First-principles data

Calculations on Ba2CaO6Se in #225 with MS2 yield a formation energy from the elements of -2.37 eV/atom. Calculations on BaCo2F6 in #162 (uniaxial strain ∥ [11-20]: +2.4%) with r2SCAN yield a highest spin moment of any atom of 2.699 μB, a strain energy per atom of 1.131 meV atom⁻¹ and a tension-positive uniaxial stress of 1.014 GPa. Calculations on Na2LaBiTeS3 in Pm (+1% uniaxial strain along [001]) with r2SCAN yield a volume per atom of 27.1 Å³ per atom. With HSE06, we obtain for Sc2O3 (scandia) in #12 a volume per atom of 12.0 Å³ per atom. Experimentally, Sc2O3 (Ia-3) has a volume of 11.92 Å³/atom (diffraction). Calculations on AlGaPd2 in #123 with PBEsol yield a volume per atom of 14.2 Å³ per atom. With LDA, we obtain for AgCd2GaTe4 in #121 a formation energy from the elements of -0.29 eV/atom. Calculations on Al3AsSb2 in #156 (at p = 1 GPa) with HSE06 yield a calculated min. direct gap of 1.153 eV. Calculations on Al3CaFe2 in #123 (+3.38% shear, axes [110] and [001]) with r2SCAN (remark: without LO-TO splitting) yield a highest-frequency Γ mode without LO–TO splitting of 367 1/cm. Calculations on YScPdAg in Amm2 with PET-OMat-S (machine-learned potential) yield a bulk modulus of 76 GPa. Calculations on GeSiTi2Zr2 in #99 with rev-vdW-DF2 yield a calculated electronic band gap of 0.00 eV. With HSE06, we obtain for CdPb5Se6 in #12 a calculated electronic band gap of 1.11 eV. Calculations on Mo5W in #123 with optB86b-vdW yield a volume per atom of 15.6 Å³ per atom. Calculations on Cs2RbTlCl4 in I4/mmm (+2% uniaxial strain along [001]) with HSE06 yield a calculated min. direct gap of 4.984 eV, a strain energy per atom of 1.343 meV atom⁻¹ and a tension-positive uniaxial stress of 0.513 GPa. With HSE06+BSE, we obtain for AgF2K in #194 (-3% (11-20) biaxial strain) a lowest direct exciton binding energy of 1.699 eV. Calculations on CaZrO3 in R-3 with PBEsol yield an electron effective mass m* of 1.82 m_0. Calculations on GeSi2Sn in #166 with PBEsol (remark: without LO-TO splitting) yield a highest-frequency Γ mode without LO–TO splitting of 460 1/cm. With r2SCAN, we obtain for Cs2Na2Te4Ti in #21 a calculated electronic band gap of 1.60 eV. Calculations on Li2TiF6 (lithium hexafluorotitanate) in #162 (+1.12% shear, axes [0001] and [1-100]) with DD-r2SCANH yield a calculated electronic band gap of 9.92 eV. With PET-OMat-S (machine-learned potential), we obtain for TiNbMn2 in P4/mmm a c44 of 51.77 GPa, a Poisson's ratio (Voigt–Reuss–Hill average) of 0.325, a polycrystalline longitudinal elastic wave velocity vl of 6.104 km/s, a shear sound speed (polycrystalline) of 3.110 km/s and a Debye temperature from elastic wave velocities of 432.1 K. With r2SCAN, we obtain for SSc2Se2 in #166 a directionally averaged hole effective mass (harmonic mean) of 0.721 m_0. Calculations on AgCs2F6Tl in #225 with SevenNet-l3i5+D3(BJ) (machine-learned potential) yield a volume per atom of 19.8 Å³ per atom. Calculations on α-GeTe in R3m (-0.5% biaxial strain in the (0001) plane) with DD-r2SCANH yield a calculated min. direct gap of 0.974 eV. With PBEsol, we obtain for MgScZr in #156 a DOS within ~0.2 eV of EF of 1.148 states/eV per atom, a shear modulus (VRH average) of 28.95 GPa, a Young's modulus E in the Hill approximation of 74.78 GPa, a c11 of 104.9 GPa, a c12 of 50.08 GPa and a c13 of 22.79 GPa. With PBEsol, we obtain for Au (gold) in #225 a room-temperature resistivity of 2.4 μΩ·cm. In experiments on it, the resistivity is 2.2 μΩ cm (bulk value). Calculations on Li2MgN2Zn in #160 with r2SCANh yield a calculated electronic band gap of 2.63 eV. Calculations on Ge2NbTaTi2 in #115 with revTPSS yield a volume per atom of 16.8 Å³ per atom. Calculations on BaO7Te2Zn in #40 (-1% (001) biaxial strain) with HSE06 yield a lowest zone-center optical phonon frequency (negative if imaginary) of 58.68 1/cm. Calculations on CNTaV in #44 with PBEsol+DMFT yield a largest long-lived d-shell local moment in the paramagnetic state of 0.270 μB, a largest instantaneous d-shell magnetic moment of 1.747 μB and a mass enhancement m*/m of 1.215. With DD-RSH-CAM, we obtain for O4SnW in #52 a calculated min. direct gap of 2.734 eV. In experiments on O4SnW (β, cubic, P213), the band gap is 2.6 eV. Calculations on CsHgNaS2 in #119 with HSE06 yield a calculated min. direct gap of 1.818 eV. Calculations on PPdY in #194 with HISS yield a lowest zone-center optical phonon frequency (negative if imaginary) of 53.39 1/cm. Calculations on 1T-titanium ditelluride with LDA (VWN) yield a DOS within ~0.4 eV of EF of 0.559 states/eV per atom.